DFT results

Q: What does DFT (PBEsol) give for the palladium platinum telluride PdPtTe₂ in #12?
A: The cell volume per atom is 21.2 A^3/atom.

Task: estimate the DFT (PBEsol) result for intermetallic Fe₈Co₂GaSn in #139.
Answer: cell volume per atom 11.7 A^3/atom

Q: What does HSE06 hybrid DFT give for Zn₂SnSiAs₄ in #121 (under biaxial strain of -1.6% in the (001) plane)?
A: The cell volume per atom is 23.0 A^3/atom.

Task: estimate the AM05 result for AlSiCN in #156 (uniaxial strain ∥ [11-20]: -0.8%).
Answer: cell volume per atom 10.4 A^3/atom

Task: estimate the non-SCC DFTB (tight binding) result for silicon dioxide in #14 (under biaxial strain of -1.6% in the (001) plane).
Answer: cell volume per atom 13.0 A^3/atom
Experiment gives unstrained SiO2 (P3121) a volume of 12.58 Å³/atom (diffraction).

Q: What does DFT (PBEsol) give for Rb₂TeBr₄ in #139?
A: The cell volume per atom is 38.2 A^3/atom.

Task: estimate the HSE06 hybrid DFT result for intermetallic NbNi₂ in #63 (remark: doubtful).
Answer: cell volume per atom 12.9 A^3/atom

Task: estimate the HISS result for the scandium rhodium boride Sc₂Rh₆B in #225.
Answer: cell volume per atom 13.8 A^3/atom